Computed values

GeSi7 (space group Cm), +1.6% biaxial strain in the (010) plane; MACE-MPA-0 (machine-learned potential); volume per atom: 21.2 Å³ per atom
magnesium metasilicate post-perovskite, ε_[100] = -1.2%, uniaxial; r²SCAN+D3(BJ); strain energy per atom: 2.498 meV atom⁻¹; axial stress under uniaxial loading (tensile positive): -7.897 GPa
SnTiH$_6$ (space group Fm$\bar{3}$m, cubic); DFT (PBEsol); average DOS within approximately ±0.2 eV of the Fermi level: 0.845 states/eV per atom; spin polarization near the Fermi level: 89.74 %; maximum atom-resolved spin moment: 1.137 μB
Cr$_2$InC (space group P6$_3$/mmc, hexagonal); PBEsol+SOC; average DOS within approximately ±0.2 eV of the Fermi level: 1.042 states/eV per atom; maximum atom-resolved spin moment: 0.637 μB; magnitude of the largest atomic orbital magnetic moment: 0.002 μB
Li$_2$HgSiSe$_4$ (space group I$\bar{4}$2m, tetragonal); DFT (r2SCAN); electron effective mass: 0.19 m₀
W$_8$Pt (space group I4/mmm, tetragonal); optB86b-vdW; average DOS within approximately ±0.2 eV of the Fermi level: 0.804 states/eV per atom
Mg$_2$CdZnSe$_4$ (space group Cm, monoclinic); vdW-DF-cx; theoretical bandgap energy: 1.50 eV
ZrSb2O6F2 (space group P-3m1); r²SCAN+D3(BJ); volume per atom: 14.5 Å³ per atom
CaCu$_2$O$_3$ (space group Pmmn, orthorhombic), -0.5% equibiaxial strain in (001); hybrid DFT (HSE06); volume per atom: 12.3 Å³ per atom
monoclinic HfO2 (space group P21/c), +4.5% shear strain between [010] and [001]; HSE06+BSE; n at 589 nm including e–h interaction: 2.221; vs lab value: HfO2 (monoclinic, P21/c): refractive index 2.01 (film, at 550 nm, spectroscopic ellipsometry)
C$_{26}$H$_{26}$S$_2$ (space group P$\bar{1}$, triclinic), at a pressure of 2 GPa; r²SCAN+D3(BJ); cell parameter a: 4.265 Å; unit-cell parameter b: 8.987 Å; cell length c: 11.72 Å; crystallographic density D$_x$: 1.539 g/cm^3; average nearest-neighbour interatomic distance: 1.167 Å; d$_{min}$(C–first shell): 1.079 Å; vs lab value: C26H26S2 (P-1): a = 4.584, b = 9.223, c = 12.488 Å (single crystal, 120 K, single-crystal X-ray diffraction, on the paper's own axes)
Cs$_2$NaFeBr$_6$ (space group Fm$\bar{3}$m, cubic); hybrid DFT (HSE06) (remark: not the ground state; doubtful: the result may have an error that comes from the set-up or the analysis); electron effective mass: 0.83 m₀